First-principles data

## Sc2SSeTe, sheet
LAK results
remark: doubtful
E_vac − E_CBM: 4.37 eV

## BaSrRu₂O₆ (P4/mmm), -1% biaxial strain in the (100) plane
DFT-PBEsol results
remark: doubtful
DOS near EF (about ±0.2 eV): 0.557 states/eV per atom
largest on-site spin moment: 1.079 μ_B

## InAlN₂ (P4̄m2)
DFT-PBEsol results
transverse wave speed cT in a polycrystalline solid: 3.778 km s⁻¹
θD from the mean sound velocity: 537.2 K

## cubic hafnia
DFT (LDA) results
remark: doubtful: it includes the strain energy of another functional's geometry
relative total energy (P21/c phase taken as zero): 58.21 meV per atom

## PtGe2 (Pnnm), +2% biaxial strain in the (001) plane
DFT-PBEsol results
average volume per atom: 17.7 Å3/atom
observed: unstrained PtGe2 (Pnnm): volume = 17.39 Å³/atom (diffraction)

## La₄Ni₁₃C₄ (Cmmm)
DFT-PBE results
unit-cell edge length a: 11.99 Å
b-axis length: 12.13 Å
unit-cell edge length c: 3.978 Å

## MoReSe4 (P-6m2)
DFT-PBE results
magnetic moment: 0.02 Bohr magnetons per atom

## Mg₃PSb (P3m1), at 2 GPa
DFT-PBEsol results
average volume per atom: 21.7 Å3/atom

## BaSrFeBiO₆ (F4̄3m), +1% uniaxial strain along [110]
vdW-DF-cx results
remark: not the ground state; doubtful
DOS near EF (about ±0.2 eV): 0.125 states/eV per atom
spin polarization near the Fermi level: -75.73 %

## CsSnI3 (Pm-3m), on the lattice of CsSnBr3
vdW-DF-cx results
Hill shear modulus: 13.79 GPa
VRH Young's modulus: 37.11 GPa
c11: 91.75 GPa
c12: 14.24 GPa
c44: 5.70 GPa
νH: 0.346

## γ-TiCu (P4/nmm)
DFT-r2SCAN results
electronic DOS g(EF): 0.584 states/eV per atom
Fermi-surface average of vF: 3.981 10⁵ m/s

## elpasolite Cs2LiLaCl6 (Fm-3m)
RPBE results
formation energy from the elements: -2.31 eV/atom

## MgCdZn₂O₄ (Cm), +1% biaxial strain in the (001) plane
DFT-PBE results
calculated Eg^dir: 0.798 eV

## YScGa2O6 (P21/c), on the lattice of YScAl2O6
DFT-PBEsol results
calculated Eg^dir: 2.482 eV

## InAlO₃ (Cc), +1.5% uniaxial strain along [010]
PBE+D3 results
electron effective mass m*: 0.38 m₀

## CrPO₅ (P4/n)
DFT-r2SCAN results
remark: doubtful
direction-averaged hole mass mh (harmonic mean): 5.231 m₀

## ZrNi₃GeSi₃ (Pm)
MACE-MPA-0 (machine-learned potential) results
average volume per atom: 14.3 Å3/atom

## 8H-ZnS (P63mc), +1% biaxial strain in the (0001) plane
Stillinger-Weber (force field) results
strain energy: 1.154 meV per atom
average in-plane normal stress (+ tensile, − compressive): 0.923 GPa

## In2AsP (P3m1), +1% biaxial strain in the (0001) plane
DFT-PBEsol results
remark: doubtful: the gap is so narrow that the bands may be crossed or inverted
calculated VBM–CBM gap: 0.03 eV

## cubic strontium disilicide
rSCAN results
remark: doubtful: it includes the strain energy of another functional's geometry
formation energy from the elements: -0.41 eV/atom
observed: SrSi2 (I41/amd): formation enthalpy = -120.9 kJ/mol, or -0.4177 eV/atom (298 K, Knudsen effusion mass spectrometry and weight loss)

## M-type LuTaO4 (C2/c), -0.5% biaxial strain in the (010) plane
DFT-PBE results
strain energy: 0.811 meV per atom
average in-plane normal stress (+ tensile, − compressive): -1.905 GPa

## LiBe₂SiGe (P4/nmm), -1% biaxial strain in the (001) plane
MACE-MPA-0 (machine-learned potential) results
average volume per atom: 14.1 Å3/atom

## NaLaRu₂O₆ (P4/mmm)
DFT-PBE results
D_calc: 6.298 g/cm^3
mean NN distance: 2.101 Å
unit-cell edge length a: 3.970 Å
unit-cell edge length c: 7.698 Å
⟨d⟩ from the Na site to its 12 NNs: 2.869 Å

## GaAl3O6 (R-3), +2% biaxial strain in the (0001) plane
GW (G0W0 from PBE) results
calculated Eg^dir: 6.398 eV
observed: GaAl3O6 (alloy, R-3c): band gap = 7.88 eV (film, XPS energy-loss onset)

## Ge₂PBr, freestanding sheet, -1% biaxial strain in its plane
HSEsol results
ionisation energy: 5.63 eV

## ZrPt₂NiSi₄ (Pm), -2.4% uniaxial strain along [001]
DFT-r2SCAN results
calculated VBM–CBM gap: 0.00 eV

## BaCuP (P6₃/mmc), on the lattice of SrCuP
DFT-PBE results
mean NN distance: 2.659 Å
⟨d⟩ from the Ba site to its 12 NNs: 3.205 Å

## MgCoAu (Amm2), at 2.5 GPa
DFT-PBE results
electronic DOS g(EF): 0.708 states/eV per atom
spin polarization near the Fermi level: -51.83 %
largest on-site spin moment: 1.591 μ_B

## GeZnSe₂ (P4mm), at 6 GPa
DFT (LDA) results
DOS near EF (about ±0.2 eV): 0.408 states/eV per atom
Fermi-surface average of vF: 5.395 10⁵ m/s

## Ga₄As₃ (R3̄m)
PET-OMat-S (machine-learned potential) results
average volume per atom: 20.0 Å3/atom

## GeSi₃ (R3m), +3% biaxial strain in the (0001) plane
DFT-PBE results
calculated VBM–CBM gap: 0.40 eV

## SnZn3O4 (P3m1), at 8 GPa
HSE06+D3(BJ) results
calculated VBM–CBM gap: 0.00 eV